{"formula": "Mn5Au3Ga", "sg": "Amm2", "xc": "r2SCAN meta-GGA", "altermagnetic (AM) stabilisation energy ΔE = min(E_non-AM) − min(EAM) [meV per magnetic atom]": 10.7, "mean altermagnetic spin-splitting energy ⟨ΔE⟩ [eV]": 0.027, "largest altermagnetic band splitting [eV]": 0.20, "current spin polarization along the optimal direction [%]": 2}
{"formula": "LiMg2AlO4", "sg": "Fmmm, no. 69", "xc": "HSE06 hybrid DFT", "theoretical energy band gap [eV]": 7.15}
{"formula": "UIrSi", "sg": "Cmcm, no. 63", "xc": "r2SCAN meta-GGA", "volume [Å^3/atom]": 19.1}
{"formula": "NbFeH3", "sg": "Cmcm, no. 63", "xc": "r2SCAN meta-GGA", "crystal density [g/cc]": 6.88, "energy above the lowest-energy combination of other phases [meV per atom]": 68, "cohesive energy (E_coh) [eV/atom]": 3.71, "DOS at the Fermi level [per eV per atom]": 0.21}
{"formula": "Na3Ga2Bi3", "sg": "Cmcm", "xc": "r²SCAN+rVV10", "volume [Å^3/atom]": 28.6}
{"formula": "B1 rubidium chloride", "xc": "PBEsol, Reuss's bound at 300 K", "BR (300 K, PBEsol) [GPa]": 14, "experiment": "bulk modulus 15.6 GPa (ultrasonic)"}
{"formula": "MgMn(OH)6", "sg": "R3, no. 146", "xc": "r²SCAN+rVV10", "maximum on-site magnetic moment [μ_B]": 2.54, "magnetic polarization J [T]": 0.00, "energetic preference for ferromagnetism over the lowest-lying alternative ordering [meV per magnetic atom]": -1}
{"formula": "Na2PdBr6", "sg": "R-3, no. 148", "xc": "r²SCAN+rVV10", "volume [Å^3/atom]": 27.0}
{"formula": "AgNiF4", "sg": "P2/c, no. 13", "xc": "r²SCAN+U", "volume [Å^3/atom]": 12.8}
{"formula": "LiCaBi", "sg": "P6_3/mmc, no. 194", "xc": "HSE06 hybrid DFT", "theoretical energy band gap [eV]": 0.74}
{"formula": "CuCrSnSe4", "sg": "Imma", "xc": "r2SCAN meta-GGA", "ΔEf [eV/atom]": -0.57}
{"formula": "Na2BaSnS4", "sg": "I-42d, no. 122", "xc": "HSE06 hybrid DFT", "theoretical energy band gap [eV]": 2.90, "experiment": "band gap 3.27 eV (powder)"}
{"formula": "NiGeSe", "sg": "P213", "xc": "DFT (PBE)", "ΔEf [eV/atom]": -0.29}
{"formula": "TiWC2", "sg": "P6_3/mmc, no. 194", "case": "compare: mixture", "xc": "BEEF-vdW", "energy of formation ΔEf at the BEEF-vdW level [eV/atom]": -0.489, "formation energy uncertainty from the BEEF-vdW ensemble [eV/atom]": 0.176, "ensemble error estimate for the energy with respect to the mixture of competing phases [meV per atom]": 16, "share of ensemble functionals that energetically favor it over the mixture of competing phases [%]": 66}
{"formula": "Rb7Br9", "sg": "P2/m, no. 10", "case": "start: HSE06", "xc": "derived from G0W0@HSE06", "Eg(G0W0) − Eg(HSE06) [eV]": 1.84}
{"formula": "LiZn2AlS4", "sg": "I-4", "xc": "G0W0 with spin-orbit coupling", "theoretical energy band gap [eV]": 4.69}
{"formula": "Na2GeTeO6", "sg": "P2_1/c, no. 14", "xc": "r2SCAN meta-GGA", "theoretical energy band gap [eV]": 1.85}
{"formula": "calciotantite (CaTa4O11)", "xc": "HSE06 hybrid DFT", "theoretical smallest valence-to-conduction band separation at the same k-point [eV]": 5.23, "theoretical E_gap with SO coupling [eV]": 4.95, "crystal density [g/cc]": 7.61, "energy above the lowest-energy combination of other phases [meV per atom]": -19, "experiment": "band gap 4.4 eV (powder), band gap 4.5 eV (optical transmission), density 7.6 g/cm³ (X-ray density)"}
{"formula": "KTlO", "sg": "C2/m, no. 12", "xc": "r2SCAN meta-GGA", "total magnetic moment per atom [μB/atom]": 0.00}
{"formula": "SrSe·2H2O", "sg": "P4mm", "xc": "r²SCAN+rVV10", "theoretical energy band gap [eV]": 3.71}
{"formula": "LiTlO", "sg": "R-3m, no. 166", "xc": "HSE06 hybrid DFT", "theoretical energy band gap [eV]": 1.93}
{"formula": "ThPd", "sg": "Pnma, no. 62", "xc": "DFT (PBE)", "total magnetic moment per atom [μB/atom]": 0.00}
{"formula": "Y2ScIr", "sg": "P21/c", "xc": "r2SCAN meta-GGA", "ΔEf [eV/atom]": -0.61}
{"formula": "CsKSn2O3", "sg": "R-3m, no. 166", "xc": "DFT (PBE)", "theoretical smallest valence-to-conduction band separation at the same k-point [eV]": 1.08}